Computed values

* β-zirconium monosilicide: AM05 atomic volume 17.2 Å^3/atom [experiment: volume 17.49 Å³/atom (diffraction)]
* Se2S (C2), +1.2% biaxial strain in the (010) plane: PBEsol+D3 theoretical direct gap E_g,dir 1.246 eV